First-principles data

r²SCAN+D3(BJ) run on Hf2ZrTiSe8 (No. 164), +1.2% isotropic strain within the (0001) plane finished: volume = 24.8 Å³/atom
r²SCAN+SOC run on mercury telluride (No. 216) finished: volume = 35.4 Å³/atom; vs experiment: volume = 34.01 Å³/atom (diffraction)
PET-MAD-S 1.6 (machine-learned potential) run on In4Al2P5As (No. 25) (remark: without LO-TO splitting) finished: highest zone-center phonon frequency = 424 cm-1
r²SCAN+SOC run on ZrTa (Cmmm) finished: volume = 20.1 Å³/atom
r2SCAN meta-GGA run on HfNb3N4 (No. 44) finished: calculated band gap = 0.00 eV
r2SCAN meta-GGA run on palladium diantimonide (No. 15), -2.4% isotropic strain within the (001) plane finished: volume = 25.4 Å³/atom; vs experiment: unstrained PdSb2 (Pa-3): volume = 22.51 Å³/atom (diffraction)
DFT (PBEsol) run on NaSbSeTe, two-dimensional (2D) nanosheet, uniaxial strain of +2.4% parallel to the shortest primitive vector, no Poisson relaxation finished: mean distance to the nearest neighbour = 2.757 Å, height between the outermost atoms = 9.480 Å, shortest distance from Na to its first shell of neighbours = 3.035 Å, longest distance from Na to its first shell of neighbours = 3.253 Å
HSE06 hybrid DFT run on wolframite-type scandium tantalate, -3% isotropic strain within the (001) plane finished: calculated band gap = 5.81 eV
DFT (PBEsol) run on In2GaP3 (I-4m2) (remark: without LO-TO splitting) finished: highest zone-center phonon frequency = 342 cm-1
DFT (PBE) run on CaCdBe6S8 (No. 111) finished: volume = 17.7 Å³/atom
DFT (PBEsol) run on Hf4Ir7Co (No. 12) finished: mean distance from the Hf site to its 16 nearest neighbours = 3.044 Å
DFT (PBE) run on Ni3Sn4 (C2/m), +1% biaxial strain in the (001) plane finished: lattice constant a = 12.43 Å, lattice constant b = 4.142 Å, lattice constant c = 5.229 Å, density = 8.321 g/cm³, mean distance to the nearest neighbour = 2.616 Å, shortest distance from Sn to its first shell of neighbours = 2.570 Å; vs experiment: Ni3Sn4 (C2/m): a = 12.214, b = 4.06, c = 5.219 Å (diffraction, on the paper's own axes); unstrained Ni3Sn4 (C2/m): density = 8.65 g/cm³ (298 K)
DFT (PBEsol) run on Cu2AlSe2 (No. 139), at the lattice parameters of Cu2TlSe2 finished: mean distance to the nearest neighbour = 2.644 Å, mean distance from the Al site to its 8 nearest neighbours = 3.294 Å
r2SCAN meta-GGA run on AlW2 (No. 69) (remark: without LO-TO splitting) finished: highest zone-center phonon frequency = 362 cm-1
DFT (PBEsol) run on cubic SrTiO3 (Pm-3m), +3% biaxial strain in the (001) plane, other dimensions held (remark: doubtful) finished: energy relative to the unstrained cell = 26.19 meV/atom
DFT (PBE) run on HfZrCN (No. 6) finished: density of states within about 0.4 eV of the Fermi level = 0.236 states/eV per atom